With rev-vdW-DF2, we obtain for trigonal Hf4TaSe8Te2 [P3m1] a mean atomic volume of 25 Å³/atom.
Calculations on As2TeSeBr2 [Pm] with HSE06+D3 yield a mean atomic volume of 29 Å³/atom.
Calculations on cubic NaBaPbNbO6 [F-43m] with PBEsol yield a mean atomic volume of 14 Å³/atom.
With PET-OMAD-S (machine-learned potential), we obtain for orthorhombic ordered W0.5Mo0.5 [Cmme] a mean atomic volume of 16 Å³/atom.
With PBEsol, we obtain for rhombohedral Zr2Mo3Ni [R-3m] a mean atomic volume of 17 Å³/atom.
Calculations on Pd3Si4 [R-3m] with PET-MAD-S 1.6 (machine-learned potential) yield a mean atomic volume of 16 Å³/atom.
With PBEsol, we obtain for orthorhombic Ru2AlB2 [Cmmm] a mean atomic volume of 10 Å³/atom.
With r2SCAN, we obtain for tetragonal Mg3PtAu2 [P4/mmm] a mean atomic volume of 17 Å³/atom.
With rVV10, we obtain for triclinic C18H4F4N4Te4 [P-1] a mean atomic volume of 14 Å³/atom.
Calculations on Nb2GaC MAX phase [P63/mmc] (-0.5% uniaxial strain along [0001]) with PET-OMAD-S (machine-learned potential) yield a mean atomic volume of 14 Å³/atom.
Calculations on pyrolusite (MnO2) (-0.75% biaxial strain in the (001) plane) with r2SCAN yield a mean atomic volume of 9 Å³/atom. Experimentally, unstrained MnO2 (P42/mnm) has a volume of 9.24 Å³/atom (diffraction).
Calculations on monoclinic AsFCl2 [Cm] with r²SCAN+D3(BJ) (remark: doubtful: it relaxed to a cell whose proportions differ from the given one's by over 8%) yield a mean atomic volume of 26 Å³/atom.